DFT results

Compound  Symmetry  System  Method  Remark  Result  measured
C2Ge3Si3Sn2  #5  Sb_{Sn}, substituted fraction x = 1/6  r2SCAN  -  computed energy separation between the highest filled and lowest empty states 0.000 eV  -
Ca2MgSe3  Immm  P substituting for Se (site 2 of 2), 1 in 15  PET-OMat-S+D3(BJ) (machine-learned potential)  -  energy of substitution 2.5 eV  -
ordered SrS0.25Te0.75  #65  -  HSE06  -  computed band gap 2.4 eV  -
Sn2As2Te5  P-3m1  P substituting for As, 7.14% P  LDA  doubtful: the k-mesh, or the interpolation on it, may be too coarse  computed energy separation between the highest filled and lowest empty states 0.149 eV  -
Cu4Pt7  #2  -  HSE06  -  electronic density of states near the Fermi level (within about 0.4 eV) 0.556 states/eV per atom  -
CoAu5InSn  Pm  -  PBEsol  -  average bond length from Sn to its 12 closest atoms 2.920 Å  -
MoS7SeW3  #6  sheet, 2 ML  LDA  doubtful  electron affinity χ 4.2 eV  -
Cd2HgMg2Te5  #44  -  r2SCAN  -  effective mass of electrons 0.13 m0  -
InO6Sr2Ta  #12  Se_{O} (3-fold site), substituted fraction x = 1/24  mTASK  -  computed widest gap in the density of states around E_F 4.329 eV; computed energy separation between the highest filled and lowest empty states 4.329 eV  undoped InO6Sr2Ta (P21/c): band gap = 3.84 eV (powder, diffuse reflectance)
epsilon-FeSi-type NiSi  -  W_{Si}, substituted fraction x = 1/16  HSE06  doubtful: it includes the strain energy of another functional's geometry  energy of substitution 1.0 eV  -
In5O9Y  #8  -  r2SCAN  -  harmonic mean of the directional hole effective masses 1.308 m0  -
Ni8InSn2  Immm  neutral In-on-Sn antisite, 33-atom cell, from the pure elements  HSE06  doubtful: it includes the strain energy of another functional's geometry  formation enthalpy 0.6 eV  -
Ag2CuMg  #119  (100)-oriented surface, 3.9 Å thick  PBEsol  doubtful  workfunction 4.1 eV  -
FeNi2  #63  (001)-oriented surface, 7.0 Å thick  HISS  doubtful: it includes the strain energy of another functional's geometry  surface energy 1.6 J m-2  -
PtS  P42/mmc  -  r2SCAN  -  computed widest gap in the density of states around E_F 0.695 eV; computed energy separation between the highest filled and lowest empty states 0.695 eV  band gap = 1.4 eV (powder, diffuse reflectance)
ordered MgSe0.25Te0.75  #160  (11-20)-oriented surface, 6.7 Å thick  r2SCAN  -  electron affinity χ 3.1 eV  -